Simulation summary

Within PET-OMat-S (machine-learned potential), Zr$_{4}$RuAlC$_{2}$ (space group P-6m2) is found to have an elastic constant C44 of 50.24 GPa, a Poisson's ratio (Hill average) of 0.294, a longitudinal speed of sound in a polycrystal of 5.854 km/s, a transverse speed of sound in a polycrystal of 3.164 km/s and an elastic Debye temperature of 412.4 K.
Within r2SCAN meta-GGA, PtAu5 (space group Cmmm) is found to have a density of 19.08 g/cm³, a mean distance to the nearest neighbour of 2.852 Å, a lattice constant a of 4.172 Å, a lattice constant b of 12.05 Å, a lattice constant c of 4.085 Å and a mean distance from the Pt site to its 12 nearest neighbours of 2.885 Å.
Within HSE06 hybrid DFT, AgGaGeO4 (space group I-4) is found to have a theoretical band gap of 2.92 eV.
Sc$_{3}$CuO$_{6}$ (space group P-1) was studied in r2SCAN meta-GGA, where its shear modulus (Hill average) equals 85.40 GPa, its Young's modulus (Hill average) equals 222.0 GPa, its Poisson's ratio (Hill average) equals 0.300, its longitudinal speed of sound in a polycrystal equals 8.126 km/s and its transverse speed of sound in a polycrystal equals 4.344 km/s.
Within GGA-PBEsol, LiAgCl$_{2}$ (space group P-4m2) is found to have an elastic constant C13 of 28.25 GPa, an elastic constant C33 of 32.11 GPa, an elastic constant C44 of 7.86 GPa, a Poisson's ratio (Hill average) of 0.423, a longitudinal speed of sound in a polycrystal of 3.260 km/s and a transverse speed of sound in a polycrystal of 1.191 km/s.
ZnAu$_{3}$ (space group Pm-3m) was studied in rMS-RPBEl, where its density of states within about 0.2 eV of the Fermi level equals 0.324 states/eV per atom and its mean Fermi velocity equals 10.25 10⁵ m/s.
Within r2SCAN meta-GGA, rock-salt PbTe (space group Fm-3m) (+2.4% uniaxial strain along [111]) is found to have an energy relative to the unstrained cell of 2.592 meV/atom and a uniaxial stress, positive in tension of 1.011 GPa.
Within r2SCAN+D3(BJ)-ATM, Fr2AgGaF6 (space group Fm-3m) (remark: without LO-TO splitting) is found to have a highest zone-center phonon of 504 cm⁻¹.
ordered Ga$_{0.4}$Al$_{0.6}$P$_{0.6}$As$_{0.4}$ (space group Imm2) was studied in DFT-LDA (remark: doubtful), where its electron effective mass equals 0.36 electron masses.
CaPdTe (space group F-43m) was studied in PET-OMat-S (machine-learned potential), where its formation energy equals -1.07 eV per atom.
Within PET-MAD-S 1.6 (machine-learned potential), B3 MgS is found to have a bulk modulus of 58 GPa. Experimentally, MgS (Fm-3m) has a bulk modulus of 78.9 GPa.
CaPtPb$_{2}$O$_{6}$ (space group Cmmm) (uniaxially strained by +1.5% along [100]) was studied in r2SCAN meta-GGA, where its lowest optical phonon at the zone centre (negative if imaginary) equals 71.87 cm⁻¹.
MgTaPt$_{6}$ (space group Cmmm) was studied in DFT-LDA, where its theoretical band gap equals 0.00 eV.
LaPtIn3 (space group I4mm) was studied in HSE06 hybrid DFT (remark: without LO-TO splitting), where its highest zone-center phonon equals 192 cm⁻¹.
Ni$_{2}$Ag$_{3}$ (space group R-3m) was studied in HSE06 hybrid DFT (remark: doubtful), where its largest spin moment on one atom equals 1.177 μB.
Within MACE-MPA-0 (machine-learned potential), La$_{5}$LuBi$_{2}$O$_{6}$ (space group Cm) is found to have a bulk modulus of 60 GPa.
Within r2SCAN+D3(BJ)-ATM+SOC, LuAlCl$_{6}$ (space group C2) is found to have a volume of 25.5 Å³ per atom.
CsK$_{2}$As (space group Fm-3m) was studied in DD-RSH-CAM, where its theoretical band gap equals 1.62 eV.
Within r2SCAN meta-GGA, Li$_{2}$SrTe$_{2}$ (space group P-3m1) is found to have a formation energy of -1.54 eV per atom.
Within r2SCAN meta-GGA, Tl$_{2}$TiBr$_{6}$ (space group C2/m) (remark: without LO-TO splitting) is found to have a highest zone-center phonon of 250 cm⁻¹.
Within HSE06 hybrid DFT, ordered W$_{2}$CSi$_{0.5}$Ge$_{0.5}$ (space group P-6m2) (with the lattice vectors of Ta$_{4}$C$_{2}$SiGe) is found to have a density of states within about 0.2 eV of the Fermi level of 0.424 states/eV per atom.
SiSn (space group Cm) was studied in r2SCAN meta-GGA, where its lowest optical phonon at the zone centre (negative if imaginary) equals 51.47 cm⁻¹.
Ca3MgPNI2 (space group Pm) was studied in r2SCAN meta-GGA, where its mean distance from the N site to its 6 nearest neighbours equals 2.500 Å.
TaV3CN (space group Cm) was studied in GGA-PBEsol (remark: doubtful: the cells may differ in a second way, such as a distortion that only some of them made, so their differences needn't come from the stated change), where its density of states within about 0.2 eV of the Fermi level equals 0.532 states/eV per atom, its Drude plasma energy (mean over directions) equals 3.824 eV and its resistivity times mean free path, ρλ (mean over directions) equals 12.44 10⁻¹⁶ Ω m².
Within r2SCAN meta-GGA, Co$_{2}$Al$_{2}$GaSi (space group Imma) is found to have a density of states within about 0.4 eV of the Fermi level of 0.416 states/eV per atom, a spin polarisation near the Fermi level of 17.84 % and a largest spin moment on one atom of 0.159 μB.
rock-salt ScP was studied in r2SCAN meta-GGA, where its Poisson's ratio (Hill average) equals 0.220, its longitudinal speed of sound in a polycrystal equals 7.663 km/s, its transverse speed of sound in a polycrystal equals 4.591 km/s and its elastic Debye temperature equals 568.1 K.
Within HSE06 hybrid DFT, ordered In$_{0.2}$Ga$_{0.8}$P$_{0.6}$As$_{0.4}$ (space group R3m) (uniaxially strained by +0.5% along [11-20]) is found to have a lattice constant a of 3.987 Å, a lattice constant c of 48.89 Å, a density of 4.697 g/cm³, a mean distance to the nearest neighbour of 2.401 Å, a shortest distance from In to its first shell of neighbours of 2.494 Å and a longest distance from In to its first shell of neighbours of 2.632 Å.
scrutinyite-type SnO$_{2}$ (under +1.8% shear between [010] and [100]) was studied in TASK, where its theoretical band gap equals 2.99 eV. In experiments on SnO2 (Pbcn), the band gap is 3.74 eV (film, optical transmission).
Within r2SCAN meta-GGA, Ga2Al (space group C2/m) is found to have a density of states within about 0.2 eV of the Fermi level of 0.320 states/eV per atom, a mean Fermi velocity of 13.32 10⁵ m/s, a Drude plasma energy (mean over directions) of 10.65 eV and a resistivity times mean free path, ρλ (mean over directions) of 6.945 10⁻¹⁶ Ω m².
Within r2SCAN meta-GGA, ordered Zn$_{0.25}$Hg$_{0.75}$S (space group R3m) is found to have a volume of 24.3 Å³ per atom.
Within PET-OMat-S (machine-learned potential), BaCu$_{2}$Al (space group P6$_{3}$/mmc) is found to have an elastic constant C44 of 8.63 GPa, a Poisson's ratio (Hill average) of 0.314, a longitudinal speed of sound in a polycrystal of 3.724 km/s, a transverse speed of sound in a polycrystal of 1.938 km/s and an elastic Debye temperature of 226.6 K.
Within DFT-LDA, ordered In$_{0.5}$Al$_{0.5}$S$_{0.5}$Te$_{0.5}$ (space group Pm) (biaxial ε$_{∥}$ = +0.5%, (001) plane) is found to have a theoretical band gap of 0.75 eV.